Computed values

formula & space group & system & theory & remark & result & lab value \\
\hline
LaPd$_{4}$In$_{2}$ & #139 & - & vdW-DF2 & - & ΔE$_{f}$ -0.6 eV per atom & - \\
Pb$_{3}$Sn$_{2}$Se$_{5}$(001) surface & #71 & 10.7 Å thin film & GAM & - & E$_{vac}$ − E$_{CBM}$ 4.5 eV & - \\
BiSbTe$_{3}$ & #11 & two-dimensional crystal, 2 ML & DFT-LDA & doubtful: the k-points may have missed a band edge, or a crossing of bands & VBM depth below vacuum 5.2 eV & - \\
Ru$_{4}$CuAl$_{5}$(110) surface & #83 & 9.3 Å thin film & DFT (PBEsol) & - & density of states within about 0.2 eV of the Fermi energy 0.702 states/eV per atom & - \\
WCrB & #62 & - & MACE-MPA-0 (machine-learned potential) & - & ΔE$_{f}$ -0.4 eV per atom & - \\
wurtzite InN & P63mc & Hf substituting for In, 1 in 18 & HSE06 hybrid DFT & - & calculated widest band gap in the vicinity of the Fermi level 0.796 eV; calculated energy gap between occupied and unoccupied states 0.000 eV & undoped InN (wurtzite, P63mc): band gap = 0.7 eV (298 K, approximate) \\
Ti$_{4}$Co$_{3}$Pd & #166 & neutral V$_{Pd}$ center, supercell of 32 atoms & r2SCAN meta-GGA & doubtful & mean outward relaxation of the nearest neighbours around the defect -0.060 Å; largest atomic shift in the host crystal 0.164 Å & - \\
IrIn$_{3}$(110) surface & #62 & 8.3 Å thin film & vdW-DF-C09 & - & calculated electronic band gap 0.0 eV & bulk IrIn3 (P42/mnm): band gap = 0 eV (metallic, no gap) \\
PoBiBr & #156 & two-dimensional crystal, 1L & r2SCAN+D3(BJ) & - & cleavage energy E$_{cl}$ 0.3 J m⁻² & - \\
WMo2S3Se3 & P3m1 & neutral Mo vacancy (next to 3 S and 3 Se), 36-atom cell, from the pure elements & rVV10 & - & formation energy E$_{f}$ 5.0 eV & - \\
C15 LaAl$_{2}$ & - & - & BEEF-vdW & - & density of states within about 0.4 eV of the Fermi energy 0.636 states/eV per atom & - \\
CaP$_{4}$ & #14 & neutral V$_{P}$ center (3-fold site), supercell of 30 atoms & LMBJ & - & net spin magnetic moment per cell 1 μ_B; maximum atom-resolved spin moment 0.287 μ_B & - \\
Mn$_{6}$GaGe & #187 & Fe$_{Mn}$ center (site 2 of 2), site fraction 1/18 & HSE06 hybrid DFT & - & density of states within about 0.4 eV of the Fermi energy 0.395 states/eV per atom; spin polarization P close to the Fermi level -29.70 %; net spin magnetic moment per cell 59.22 μ_B; maximum atom-resolved spin moment 3.489 μ_B & - \\
In$_{2}$GaAlSe$_{6}$(001) surface & #15 & 10.5 Å thin film & TASK & - & VBM depth below vacuum 6.3 eV & - \\
Mg$_{2}$GeO$_{4}$ & #55 & - & r2SCAN meta-GGA & doubtful: this method may have relaxed the cell to another structure than the given one & reciprocal of the direction-averaged inverse hole effective mass 3.779 m_e & - \\
Sr$_{3}$PdCu & #11 & - & r2SCAN meta-GGA & - & density of states within about 0.2 eV of the Fermi energy 0.533 states/eV per atom & - \\
SrMg2Rh & R3m & - & HISS & - & calculated electronic band gap 0.0 eV & - \\
Mg$_{3}$Au$_{2}$Zn$_{2}$ & #65 & - & r2SCAN+D4 & doubtful & density of states within about 0.4 eV of the Fermi energy 0.250 states/eV per atom & - \\
InBiO$_{4}$ & #13 & Cl$_{O}$ center (next to 2 Bi and 1 In), site fraction 1/16 & r2SCAN meta-GGA & - & length of lattice vector a 5.028 Å; b-axis length 6.003 Å; unit-cell edge length c 5.503 Å; mean dopant-site bond length (CN = 3) 2.555 Å; volumetric strain based on volume per atom 5.860 % & - \\
Ti2GaC & R3m & (11-20) surface, 6.1 Å film & HSE06 hybrid DFT & doubtful: it includes the strain energy of another functional's geometry & surface energy 2.5 J m⁻² & - \\
W$_{6}$P$_{5}$N & #189 & - & DFT (PBEsol) & - & cell volume per atom 14 Å3/atom & - \\
Sc$_{2}$FeS$_{4}$ & #141 & neutral V$_{Sc}$ center, supercell of 28 atoms & DFT (PBEsol) & - & mean outward relaxation of the nearest neighbours around the defect 0.042 Å; largest atomic shift in the host crystal 0.135 Å & - \\
rhombohedral BiAlO3 & R3c & Cr substituting for Al, 1 in 8 & evGW0@r2SCAN & - & calculated widest band gap in the vicinity of the Fermi level 3.213 eV; calculated energy gap between occupied and unoccupied states 3.213 eV & - \\
V$_{2}$AgS$_{4}$ & #44 & - & r2SCAN meta-GGA & - & length of lattice vector a 3.200 Å; b-axis length 15.21 Å; unit-cell edge length c 5.546 Å; volumetric mass density 4.158 g/cm3; mean NN distance 2.346 Å; mean interatomic distance between silver and its 2 nearest neighbouring atoms 2.362 Å & - \\